Calculations on Bi2FeGaO6 in R3 with DFT-PBE yield a V/N of 12.9 Å³ per atom.
With DFT-PBE, we obtain for WZr2SnS8 in C2/m a V/N of 23.6 Å³ per atom.
Calculations on PdFeGaAl in P4mm with DFT-PBE yield a V/N of 13.3 Å³ per atom.
With PBE+D3(BJ), we obtain for W2Mo2Se3Te5 in Pm (-0.75% biaxial strain in the (001) plane) a V/N of 22.8 Å³ per atom.
With GFN1-xTB (tight binding), we obtain for W3SnSe8 in Pmm2 a V/N of 19.4 Å³ per atom.
Calculations on AlBNSb in Pmm2 (at p = 1.5 GPa) with PBE+D3(BJ) yield a V/N of 15.1 Å³ per atom.
With DFT-PBEsol, we obtain for KBaInP2 in P-4m2 a V/N of 37.5 Å³ per atom.
Calculations on Hf2ZrSnO8 in Pm with SevenNet-l3i5 (machine-learned potential) yield a V/N of 12.0 Å³ per atom.
Calculations on Bi2S3 in R-3m (-1.5% biaxial strain in the (0001) plane) with optB88-vdW yield a V/N of 26.6 Å³ per atom. In the lab, unstrained Bi2S3 (Pnma) shows a volume of 25.35 Å³/atom (diffraction).
With PET-OMAD-S (machine-learned potential), we obtain for HfZrTiN3 in Imm2 (-1.6% axial strain in the [100] direction) a V/N of 10.8 Å³ per atom.
With rigid-ion Morse (force field), we obtain for TiSi2O6 in C222 (-1.5% equibiaxial strain in (100)) a V/N of 15.3 Å³ per atom.
Calculations on Co8Ge5Si3 in R3 (at p = 9 GPa) with PET-MAD-S 1.6 (machine-learned potential) yield a V/N of 10.9 Å³ per atom.
Calculations on ReNCl4 in I4 (+0.8% axial strain in the [001] direction) with rev-vdW-DF2 yield a V/N of 22.5 Å³ per atom.
With r²SCAN+rVV10, we obtain for Ag2NiSn in Fm-3m (at p = 12 GPa) a V/N of 15.2 Å³ per atom.
With rev-vdW-DF2, we obtain for W2S3Se in P3m1 a V/N of 18.6 Å³ per atom.
With SevenNet-0 (machine-learned potential), we obtain for InN (+1.6% axial strain in the [0001] direction) a V/N of 16.2 Å³ per atom. In experiments on unstrained InN (P63mc), the volume is 15.39 Å³/atom (diffraction).